DFT results

trigonal Ca$_{2}$SrTe$_{3}$ (space group P-3m1) by PET-OMAD-S (machine-learned potential) -> volume 33 A^3/atom
rhombohedral TiCrSiN (space group R3m) by DFT-PBEsol -> volume 11 A^3/atom
ZrTiMoO6 (space group P1) by SevenNet-l3i5 (machine-learned potential) -> volume 11 A^3/atom
monoclinic GaTi$_{2}$Si$_{2}$ (space group C2/m) by PET-MAD-S 1.6 (machine-learned potential) -> volume 15 A^3/atom
orthorhombic Ag$_{4}$Pd$_{3}$ (space group Immm) by PET-MAD-S 1.6 (machine-learned potential) -> volume 16 A^3/atom
monoclinic ThPo$_{2}$Br$_{2}$ (space group C2/m) by DFT-PBEsol -> volume 35 A^3/atom
Ta2MoCo9 (space group P-3m1) by r2SCAN+rVV10 -> volume 11 A^3/atom
Pd5Zn6 (space group C2/m) by r2SCAN+D3(BJ) -> volume 14 A^3/atom
tetragonal Cu$_{8}$V (space group I4/mmm) by DFT-PBEsol (remark: not the ground state) -> volume 12 A^3/atom
tetragonal Ca$_{4}$GeTe$_{4}$S (space group I4) by PET-OMAD-S (machine-learned potential) -> volume 29 A^3/atom
TiAu8 (space group I4/mmm) by PET-OMat-S (machine-learned potential) -> volume 18 A^3/atom
Ti5RuFe4 (space group P4/mmm) by DFT-r2SCAN -> volume 13 A^3/atom
monoclinic PtLaGe$_{2}$ (space group P2$_{1}$/m) by PET-MAD-S 1.6 (machine-learned potential) -> volume 21 A^3/atom
tetragonal NiPd$_{4}$Fe$_{4}$ (space group I4/mmm) by EAM (force field) -> volume 13 A^3/atom
tetragonal ZrLaSi (space group P4/nmm) by TM -> volume 24 A^3/atom
Ba2SrCa (space group F-43m) by r2SCAN+SOC -> volume 56 A^3/atom
orthorhombic SnHfO$_{4}$ (space group Cmmm) by DFT-PBEsol -> volume 12 A^3/atom
L21 GaNi$_{2}$Sc by DFT-PBEsol -> volume 13 A^3/atom; vs expt.: volume 13.67 Å³/atom (diffraction)
Zr6N (space group P-31m) by PET-OMat-S (machine-learned potential) -> volume 21 A^3/atom
monoclinic ordered Ga$_{0.2}$Al$_{0.8}$As$_{0.8}$Sb$_{0.2}$ (space group C2) by DFT-r2SCAN -> volume 24 A^3/atom
tetragonal CuRhHf$_{4}$ (space group P4/mmm) by DFT-r2SCAN -> volume 19 A^3/atom
Pt4Pd4Zn (space group I4/mmm) by PET-OMAD-S (machine-learned potential) -> volume 15 A^3/atom
monoclinic ordered In$_{0.25}$Al$_{0.25}$Ga$_{0.5}$As$_{0.5}$P$_{0.5}$ (space group Pm) by SCAN -> volume 23 A^3/atom
triclinic ordered Ge$_{0.5}$Sn$_{0.5}$S$_{0.5}$Se$_{1.5}$ (space group P1) by rev-vdW-DF2 -> volume 24 A^3/atom
tetragonal CuBa$_{2}$O$_{4}$ (space group I4/mmm) by DFT-r2SCAN -> volume 15 A^3/atom
CsCrTe2 (space group C2/m) by DFT-PBEsol -> volume 31 A^3/atom
monoclinic V$_{2}$ZnMg$_{2}$O$_{8}$ (space group C2/m) by SOGGA11 -> volume 12 A^3/atom
monoclinic Mg$_{2}$Sr$_{2}$BaAs$_{4}$ (space group C2/m) by PET-OMat-S (machine-learned potential) -> volume 28 A^3/atom
Ca2CdPSb (space group Cmc21) by DFT-PBEsol -> volume 26 A^3/atom
tetragonal Pb$_{4}$AgLi$_{3}$Te$_{4}$F$_{4}$ (space group I-42m) by PET-MAD-S 1.6 (machine-learned potential) -> volume 22 A^3/atom
Ga2SSeTe (space group Cc) by DFT-r2SCAN -> volume 27 A^3/atom
orthorhombic ordered PtGe$_{0.5}$Sn$_{0.5}$ (space group Pmmn) by PET-OMAD-S (machine-learned potential) -> volume 18 A^3/atom